Eu2O7Ti2 pyrochlore
functional: DFT-r2SCAN
volume: 12.1 Å³ per atom
measured: volume = 12.08 Å³/atom (293 K, diffraction)

CaRu2Al2B (P4/mmm)
functional: DFT-r2SCAN
volume: 16.2 Å³ per atom

rhombohedral MoV6 (R-3, #148)
functional: DFT-r2SCAN
volume: 13.6 Å³ per atom

cubic InLa7 (Fm-3m, #225)
functional: DFT-r2SCAN
volume: 34.1 Å³ per atom

tetragonal NPdTiZr2 (P4/mmm, #123)
functional: DFT-r2SCAN
volume: 16.1 Å³ per atom

rhombohedral F12K6Sn (R-3, #148)
functional: DFT-r2SCAN
volume: 19.1 Å³ per atom

cubic F6Hg2TlU (Fm-3m, #225)
functional: r2SCAN+U
volume: 23.7 Å³ per atom

KAlW2O8 (P-3m1)
functional: DFT-r2SCAN
volume: 15.7 Å³ per atom